Simulation summary

[PET-OMAD-S (machine-learned potential)] Mg2Hg2SSe3 (P3m1), -2% biaxial strain in the (10-10) plane: total energy per atom referenced to zero strain = 3.976 meV/atom, average in-plane stress (tensile positive) = -1.216 GPa
[r²SCAN] inverse Heusler Mn2FeAl (F-43m): density of electronic states g(E) within roughly 0.2 eV on either side of the Fermi level = 1.128 states/eV per atom, average band velocity magnitude at EF = 2.521 10⁵ m/s, spin polarisation near the Fermi level = -63.74 %, largest on-site spin moment = 3.509 μ_B
[GGA-PBEsol] Au2BaSiO3Se (P1): static relative permittivity = 13.7
[HSE] In2CdPt9 (P-3m1): atomic volume = 16.0 Å³/atom
[HSE12] YLaSi2 (Amm2): theoretical E_gap = 0.00 eV
[SevenNet-l3i5 (machine-learned potential)] Al2Ru (Fm-3m): atomic volume = 17.1 Å³/atom
[PET-OMat-S (machine-learned potential)] MgNaP (P4/nmm): atomic volume = 21.6 Å³/atom
[r2SCAN+D3(BJ)] GaIn3TeSeS2 (Cm): formation energy from the elements = -0.64 eV/atom
[r²SCAN] Al2SiTe (I-42d): formation energy from the elements = -0.20 eV/atom
[SevenNet-l3i5 (machine-learned potential)] SnSiGe2 (R3m), -3% isotropic strain within the (0001) plane: total energy per atom referenced to zero strain = 16.91 meV/atom, average in-plane stress (tensile positive) = -3.651 GPa
[r2SCAN+D3(BJ)] Ti2Ru2CN (Pm): atomic volume = 11.6 Å³/atom
[MEAM (force field)] Ni7Mn (Fm-3m) (remark: without LO-TO splitting): top zone-centre optical mode = 328 cm⁻¹
[GGA-PBEsol] RbCd2BO3Br2 (R32): elastic Debye temperature θD = 164.5 K
[r²SCAN] Zr2S (P-3m1): bulk modulus B0 = 127 GPa
[r²SCAN] In4NSb3 (Pmm2): density of electronic states g(E) within roughly 0.4 eV on either side of the Fermi level = 0.139 states/eV per atom
[r²SCAN] Ga2InAs2Sb (Cm): atomic volume = 26.8 Å³/atom
[r²SCAN] MnF3 (Pm-3m): density of electronic states g(E) within roughly 0.2 eV on either side of the Fermi level = 0.132 states/eV per atom, spin polarisation near the Fermi level = 100 %, largest on-site spin moment = 3.573 μ_B; vs measured: MnF3 (monoclinic, C2/c): ordered moment = 4 μB (for Mn, 4.2 K)
[GGA-PBEsol] pyrite palladium diselenide, external pressure of 4 GPa: atomic volume = 18.7 Å³/atom; vs measured: PdSe2 (Pbca) at ambient pressure: volume = 21.20 Å³/atom (diffraction)
[HSE] Rb4HClBr2 (P2/m), -2% uniaxial strain along [001]: theoretical E_gap = 4.50 eV
[GGA-PBEsol] Al2GaN3 (I-4m2), under uniaxial strain of +0.8% in the [100] direction: lowest optical phonon frequency at Γ (imaginary shown as negative) = 211.6 cm⁻¹, κl,avg (300 K) = 114.8 W/(m·K), 300 K lattice thermal conductivity (LTC) transverse to the c axis = 135.6 W/(m·K), mean κ_lat of the monoisotopic crystal at T = 300 K = 120.0 W/(m·K)
[r2SCAN+D3(BJ)-ATM] SnTiLi4O6 (C2/m) (remark: doubtful): effective mass of electrons = 1.04 m0
[GGA-PBEsol] SnInPd2 (P4/mmm): stiffness matrix element C33 = 154.3 GPa, stiffness matrix element C44 = 36.61 GPa, Drude ħω_p (rms average over x, y and z) = 6.570 eV, ħω_p,ab = 6.787 eV, Drude plasma energy ħω_p along the c axis = 6.113 eV, directionally averaged resistivity–mean free path product = 11.23 10⁻¹⁶ Ω m²
[TASK] Zn3BeS4 (P-43m): harmonic mean of the directional hole effective masses = 0.511 m0
[HSE] PdNbSi (I4mm) (remark: doubtful: it includes the strain energy of another functional's geometry): formation energy from the elements = -0.52 eV/atom